Q: What does HSE06@PBE give for a (11-20)-oriented surface of hexagonal gallium phosphide (film 9.7 angstroms in thickness)?
A: The calculated bandgap is 2.27 eV.
In experiments on GaP (P63mc), the band gap is 2.19 eV (nanostructure, film, 10 K, photoluminescence excitation).

Task: estimate the r2SCAN meta-GGA result for a (110)-cut slab of AgLi (with a thickness of about 13 Å).
Answer: workfunction 3.46 eV

Task: estimate the r2SCAN meta-GGA result for tetragonal hafnia.
Answer: calculated minimum direct energy gap 5.227 eV
As measured, HfO2 (monoclinic, P21/c) has a smallest direct gap of 5.61 eV (powder, 300 K, diffuse reflectance).

Q: What does GFN1-xTB (tight binding) give for In3GaN3As in Cm?
A: The mean atomic volume is 18.0 Å^3/atom.

Task: estimate the MACE-MPA-0 (machine-learned potential) result for a neutral W vacancy in TaWS4 in P-3m1 (36-atom cell, from the pure elements) (remark: doubtful: it includes the strain energy of another functional's geometry).
Answer: E_f 4.76 eV

Q: What does rev-vdW-DF2 give for a 2D slab of CNb2S2 in #166 (1-layer-thick film)?
A: The heat of formation is -1.00 eV/atom.

Task: estimate the GGA-PBEsol result for a neutral Ge-on-Ti antisite (site 1 of 3) in Ti4GeSi7 in C2 (24-atom cell).
Answer: N(E) within ~0.4 eV of E_F 0.397 states/eV per atom

Task: estimate the CHGNet 0.3.0 (machine-learned potential) result for Fe3Ni3O8 in #166.
Answer: shear modulus (VRH average) 31.49 GPa, Young's modulus E in the Hill approximation 84.91 GPa, C11 145.3 GPa, C12 71.46 GPa, C13 65.21 GPa and C33 145.9 GPa

Task: estimate the SevenNet-0 (machine-learned potential) result for neutral aluminum on the lead site in Al2O6PbSn in #146 (40-atom supercell, referenced to the pure elements).
Answer: E_f -2.76 eV

Task: estimate the r²SCAN+rVV10 result for BiSbSeTe2 in #11 (remark: doubtful: it includes the strain energy of another functional's geometry).
Answer: heat of formation -0.23 eV/atom

Task: estimate the r2SCAN meta-GGA result for the neutral nitrogen vacancy (site 3 of 4) in N5Ti8 in #115 (simulation box of 26 atoms).
Answer: N(E) within ~0.4 eV of E_F 0.595 states/eV per atom

Task: estimate the MACE-MPA-0 (machine-learned potential) result for HfN5Ti4 in #87.
Answer: C44 122.1 GPa and Poisson's ratio from the Hill-averaged bulk and shear moduli 0.257